NbMoTiVSi4 in Pmm2, -1.2% biaxial strain in the (010) plane by PET-MAD-S 1.6 (machine-learned potential) → E(ε) − E(0) 1.934 meV atom⁻¹, average in-plane stress (tensile positive) -2.177 GPa
WTaC2 in #123 by revPBE → volume per atom 10.9 A^3/atom
VNbO4 in #119, (100) in-plane biaxial strain of +1% by MACE-MPA-0 (machine-learned potential) → volume per atom 13.0 A^3/atom
wurtzite SiC, (0001) in-plane biaxial strain of -1.5% by GFN1-xTB (tight binding) → volume per atom 11.0 A^3/atom [observed: unstrained SiC (P63mc): volume = 10.34 Å³/atom (diffraction)]
ZnCdNi4O8 in F-43m by DFT (LDA) → net magnetic moment μ 0.25 Bohr magnetons per atom
Co3Cu in #123 by DFT-PBEsol → lowest zone-center optical phonon frequency (negative if imaginary) 146.8 1/cm
GaSb in #119, P = 1.5 GPa by DFT-r2SCAN → D(E) averaged from about 0.2 eV below to about 0.2 eV above EF 0.346 states/eV per atom, average electron speed at the Fermi level 13.06 10⁵ m/s
K2SnBr6 in P21/c by vdW-DF-C09 → theoretical band gap Eg 1.71 eV
Sn2Ge3SiN8 in #8 by DFT-PBEsol (remark: without LO-TO splitting) → top zone-centre optical mode 862 1/cm
CdFe2O4 in #141, +3% shear deformation between [110] and [001] by PET-OMat-S (machine-learned potential) (remark: doubtful) → E(ε) − E(0) 2.410 meV atom⁻¹, tangential stress 2.192 GPa
MnFeCo2 in #119 by PET-OMat-S (machine-learned potential) (remark: not the ground state) → lowest zone-center optical phonon frequency (negative if imaginary) 196.2 1/cm
TiTaCN in #156 by TPSS (remark: doubtful: it includes the strain energy of another functional's geometry) → ΔEf -0.81 eV atom⁻¹
wurtzite AlSb by DFT-PBE → theoretical Eg^dir 0.933 eV [observed: AlSb (F-43m): smallest direct gap = 2.22 eV]
W4Se5S3 in Cm, -3.6% biaxial strain in the (100) plane, other dimensions held by HSE06+D3(BJ) → theoretical Eg^dir 1.625 eV
ZrMoS4 in P-6m2 by SCAN (remark: doubtful) → D(E) averaged from about 0.2 eV below to about 0.2 eV above EF 0.112 states/eV per atom
AuCu3Sn4 in #5, (001) in-plane biaxial strain of -0.5% by DFT-r2SCAN → distance from Au to its farthest first-shell neighbor 2.814 Å, out-of-plane strain normal to (001) 0.474 %